DFT results

At the LDA level, In1 Na1 Se2 (P3̄m1) shows a theoretical band gap of 0.82 eV.

According to PBEsol, Al1 Co5 Ta2 (C222) has a volume of 12.2 Å³ per atom.

According to r²SCAN+rVV10, Hf2TiMnAl3 (P6mm) (remark: doubtful) has a density of states within about 0.2 eV of the Fermi level of 0.476 states/eV per atom, a spin polarisation near the Fermi level of 40.44 % and a largest spin moment on one atom of 3.385 μB.

At the DD-RSH-CAM+SOC level, silver sesquioxide (Fdd2) (-1.5% uniaxial strain along [001]) shows a theoretical band gap of 2.18 eV.

At the HSE06 level, RuPSe (P21/c) (+2.25% biaxial strain in the (001) plane) shows a theoretical band gap of 1.12 eV.

According to LDA, Mg1 Se1 Te3 Zn3 (Amm2) has a volume of 27.2 Å³ per atom.

According to r²SCAN, In6Bi2SbTe2Se (Cm) has a mean distance from Sb to its 6 nearest neighbours of 3.037 Å and a mean distance from Bi to its 6 nearest neighbours of 3.098 Å.

According to r²SCAN, L12-ordered Au₃Cu (-2% biaxial strain in the (110) plane) has a lowest optical phonon at the zone centre (negative if imaginary) of 70.52 cm⁻¹.

At the PBEsol level, Cs2 H4 Mg1 (I4/mmm) shows a formation energy of -0.30 eV per atom.

Measurements on Ba1 N2 Zr1 (P4/nmm) at ambient pressure find a band gap of 1.97 eV (polycrystal, optical absorption edge). According to PBEsol, Ba1 N2 Zr1 (P4/nmm) (at 16 GPa) has a theoretical band gap of 0.73 eV.

At the PBEsol level, magnesium germanium diphosphide (I4̄2d) (remark: without LO-TO splitting) shows a highest zone-center phonon frequency of 381 cm⁻¹.

According to HSE06, Br1 Cl4 Cs2 I1 S1 (I4mm) has a formation energy of -0.96 eV per atom.